First-principles data

compound & symmetry & case & method & average volume per atom [Å³/atom] & measured \\
\hline
tantalum niobium vanadium nitride (TaNb$_{2}$VN$_{4}$) & Pmm2 & under biaxial strain of +2% in the (001) plane & r2SCAN & 10.6 & - \\
calcium palladium oxide (CaPdO$_{3}$) & P6$_{3}$/mmc & 8 GPa & r2SCAN & 11.8 & - \\
ordered CuIn$_{0.5}$Al$_{0.5}$S$_{1.5}$Te$_{0.25}$Se$_{0.25}$ & P1 & 1.5 GPa & r2SCAN & 20.7 & - \\
Ag$_{6}$SeO$_{6}$ & R$\bar{3}$ & - & r2SCAN & 13.7 & - \\
bismuth telluride (BiTe) & F$\bar{4}$3m & - & r2SCAN & 46.4 & BiTe (P-3m1): volume 33.89 Å³/atom (diffraction) \\
RuSi$_{3}$O$_{8}$ & Immm & - & SevenNet-l3i5 (machine-learned potential) & 8.8 & - \\
Ta-Ag compound Ta$_{3}$Ag$_{2}$ & I4/mmm & - & PBEsol & 17.2 & - \\
zirconium molybdenum silicide (ZrMoSi) & Pnma & under biaxial strain of +0.75% in the (001) plane & r2SCAN & 17.0 & - \\